DFT-r2SCAN run on SnCs₂H₆ in Fm-3m finished: calculated lowest direct bandgap = 2.555 eV
evGW@r²SCAN run on MgS₂ in Pa-3, -2% biaxial strain in the (001) plane finished: calculated lowest direct bandgap = 4.691 eV
DFT-HSE06 run on Ge2SeTe in R3m, +3% uniaxial strain along [1-100] finished: calculated lowest direct bandgap = 1.447 eV
HSEsol run on BeLi2Br4 in I-42m finished: calculated lowest direct bandgap = 6.287 eV
DFT-PBEsol run on Zn₃Sn₂Te₅ in I-4m2 finished: calculated lowest direct bandgap = 0.693 eV
DFT-r2SCAN run on ScCdSbTe in R3m finished: calculated lowest direct bandgap = 1.746 eV
r²SCANh run on Sn₂HfO₆ in P-31m, on the lattice of HfPt2O6 finished: calculated lowest direct bandgap = 5.098 eV
revTPSS run on PbPt₂Ti₂Si in R3m, on the lattice of Ti2Pt2GeSi finished: calculated lowest direct bandgap = 1.167 eV
r²SCAN0 run on Cs2LaBiS4 in P2/m, on the lattice of Rb2LaBiS4 finished: calculated lowest direct bandgap = 3.751 eV
HISS+SOC run on AlInZnTe₄ in I-4 finished: calculated lowest direct bandgap = 1.970 eV, direction-averaged hole mass mh (harmonic mean) = 0.265 m0, Hill-averaged shear modulus GH = 19.70 GPa, VRH-averaged elastic modulus E = 49.07 GPa, C11 = 48.59 GPa, C12 = 20.55 GPa
DFT-HSE06 run on CuAuK₂Se₂ in C2/m finished: calculated lowest direct bandgap = 2.379 eV
MGGAC run on zinc blende cadmium(II) sulfide in F-43m, -1% uniaxial strain along [001] finished: calculated lowest direct bandgap = 2.089 eV [lab value: unstrained CdS (sphalerite, F-43m): band gap = 2.42 eV (298 K)]
SCAN run on GeZr₂TiO₈ in Cmm2 finished: calculated lowest direct bandgap = 2.673 eV
DFT-r2SCAN run on CaScLiS3 in C2/m finished: calculated lowest direct bandgap = 1.883 eV
M08-HX run on La₄Se₃SCl₄ in Pm, +2.4% biaxial strain in the (001) plane finished: calculated lowest direct bandgap = 4.364 eV
HISS run on Cd₅Mg₂Se₇ in R3m finished: calculated lowest direct bandgap = 2.234 eV
DD-PBE0+SOC run on Ga4SiO4 in I-4 finished: calculated lowest direct bandgap = 2.757 eV
DFT (LDA) run on BiInK₂Cl₆ in R3 finished: calculated lowest direct bandgap = 2.293 eV
DFT-r2SCAN run on Ag₃TeF in R3 finished: calculated lowest direct bandgap = 1.189 eV
DFT-HSE06 run on Au₄Fr₄Se₃S in Imm2, at 4.5 GPa finished: calculated lowest direct bandgap = 2.788 eV
mBEEF run on 2H-tungsten(IV) sulfide, at 1.5 GPa finished: calculated lowest direct bandgap = 1.827 eV [lab value: WS2 (P63/mmc) at ambient pressure: smallest direct gap = 1.97 eV (spectroscopic ellipsometry)]
HSE12s+SOC run on AuAgO2 in Pmna finished: calculated lowest direct bandgap = 2.413 eV
B1WC run on AlPtHfLi in F-43m, on the lattice of LiHfPtIn finished: calculated lowest direct bandgap = 2.519 eV
DFT-r2SCAN run on Zn₃PbS₂Se₂ in Pm finished: calculated lowest direct bandgap = 2.143 eV